Computed values

CsGeBi (space group C2221) by r2SCANh → calculated least direct gap 2.26 eV, density 5.65 g/cm³, energy above competing phases 47 meV/atom
Ag3Be8Ga2AlO14 (space group P-3m1), temperature: 300 by Boltzmann equation in r2SCAN → mean lattice thermal conductivity at 300 K by the Boltzmann equation in r2SCAN 38.63 W/(m K), mean width of the phonons, as a share of their frequency, in r2SCAN at 300 K 0.7 %, share of the lattice thermal conductivity that is tunnelling between modes at 300 K by the Boltzmann equation in r2SCAN 1.57 %
CdCu2SiTe2Se2 (space group Fmm2) by r2SCAN with independent particles and HSE06's gap, at long wavelengths → long-wave birefringence by independent particles 0.123, long-wave refractive index by independent particles 2.96
InCd6Sb4I3 (space group R3) by r2SCAN+rVV10 → bulk modulus 31 GPa
Li16Cu32GaGe3Si12 (space group Im-3m) by DFT-r2SCAN → bulk modulus 113 GPa
bismuth osmium rhenium oxide Bi3Os2ReO11 (space group Pnnn) by DFT-r2SCAN → largest atomic moment 0.56 μB, magnetisation 0.00 T, size of the spin polarisation at Fermi level 0.00 %, lead of parallel spins over the best other order -21 meV per magnetic atom
CdK2GeTeSeS2 (space group Cm) by r2SCANh → calculated least direct gap 2.65 eV, density 3.94 g/cm³
NbTaAl2Na4O10 (space group Pm) by PBE0 → volume 12 Å³/atom
Re3CN (space group P63mc) by DFT-r2SCAN → volume 11 Å³/atom
cesium indium antimonide CsIn2Sb2 (space group I4/mmm) by r2SCAN+rVV10 → energy of formation -0.4 eV/atom
TaFeBiNaO6 (space group R3) by HSE06, on the structure from r2SCAN+U → electronic permittivity 5.02
Sc3LuLi4C2O4 (space group C2/m) by DFT-r2SCAN → density 4.74 g/cm³, energy above competing phases 27 meV/atom, cohesive energy 5.55 eV/atom
titanium silver nitride Ti3AgN (space group Pm-3m) by DFT-r2SCAN → shear modulus 100 GPa
InSiSe3 (0001) (space group P-31m) by r2SCAN+rVV10 → surface energy 0.1 J/m2
Al6Tl4Na4Si6O24BrF (11-20) (space group R3) by DFT-r2SCAN (remark: perhaps lowered by a distortion) → surface energy 1.1 J/m2
Cs-Cd-Pb compound Cs6CdPb8 (space group Pa-3) by r2SCAN+rVV10 → shear modulus 3 GPa, Young's modulus 9 GPa
magnesium rhodium boride Mg2Rh3B2 (space group Cmmm) by DFT-r2SCAN → shear modulus 49 GPa, Young's modulus 131 GPa
SnNiZr half-Heusler, temperature: 300 by Boltzmann equation in PET-MAD, on a structure that the potential relaxed and DFT didn't → mean lattice thermal conductivity at 300 K by the Boltzmann equation in a learned potential 14.30 W/(m K), lattice thermal conductivity in its best direction at 300 K by the Boltzmann equation in a learned potential 14.30 W/(m K), lattice thermal conductivity in its worst direction at 300 K by the Boltzmann equation in a learned potential 14.30 W/(m K), ratio of the best direction's lattice thermal conductivity to the worst's at 300 K by the Boltzmann equation in a learned potential 1.00, mean lattice thermal conductivity with one isotope of each element at 300 K by the Boltzmann equation in a learned potential 15.23 W/(m K), mean width of the phonons, as a share of their frequency, at 300 K by the Boltzmann equation in a learned potential 0.69 %; vs experiment: thermal conductivity 18 W/(m K) (single crystal, 295 K, total conductivity)
zirconium tungsten nitride Zr2WN2 (space group I4/mmm), spin-orbit: if heavy by the bands' velocities (r2SCAN, with PBEsol's spin-orbit correction) → plasma energy in r2SCAN, with any correction for spin-orbit coupling 5.01 eV
aluminum iridium oxide Al2IrO6 (space group P42/mnm) by DFT-r2SCAN → plasmonic quality −ε1/ε2 at 633 nm 0.00, reflectance at 633 nm 44 %, mean ε2 of the transitions between bands from 800 to 2500 nm 9.9, mean absorption of a small sphere in water from 700 to 1350 nm 6.2 μm² per μm³, mean absorption of a small sphere in water from 400 to 700 nm 34.7 μm² per μm³
CsBiO2 (space group C2/c) by r2SCAN+rVV10 → density 6.63 g/cm³, energy above competing phases -12 meV/atom, cohesive energy 3.76 eV/atom
zirconium sulfide Zr6S (space group F222), (001)-oriented surface by DFT-r2SCAN → surface energy 1.4 J/m2
Sr2YSb3Te8 (space group C2/m) by r2SCAN, of the electrons alone, at long wavelengths → birefringence 0.956, refractive index 3.395
kagome SnCo by DFT-r2SCAN → energy of formation 0.1 eV/atom; vs experiment: formation enthalpy -7 kcal/mol (298 K)
lutetium magnesium iron oxide LuMgFeO4 (space group R3m), (11-20)-oriented surface by r2SCAN+U → ionization energy 4.9 eV
thorium ruthenium antimonide ThRu4Sb12 (space group Im-3) by DFT-r2SCAN → energy of formation -0.4 eV/atom
MgGe (space group Cmcm) by DFT-r2SCAN → volume 23 Å³/atom
Sc17CO6N10 (space group C2/m) by DFT-r2SCAN → shear modulus 155 GPa, Young's modulus 370 GPa
cesium bismuth vanadium oxide Cs3Bi2V3O12 (space group C2/c) by DFT-r2SCAN → volume 18 Å³/atom
copper zinc cobalt sulfide Cu4Zn5CoS10 (space group R3m) by DFT-r2SCAN → largest atomic moment 2.28 μB, magnetisation 0.00 T, size of the spin polarisation at Fermi level 0.00 %, lead of parallel spins over the best other order -110 meV per magnetic atom
Ga2BaLi2O2N2 (space group P42/m) by DFT (LDA) → volume 12 Å³/atom
Ba-Ag compound BaAg5 (space group P6/mmm) by r2SCAN+rVV10 → density 8.45 g/cm³, energy above competing phases -11 meV/atom, cohesive energy 3.15 eV/atom, states at Fermi level 0.56 per eV per atom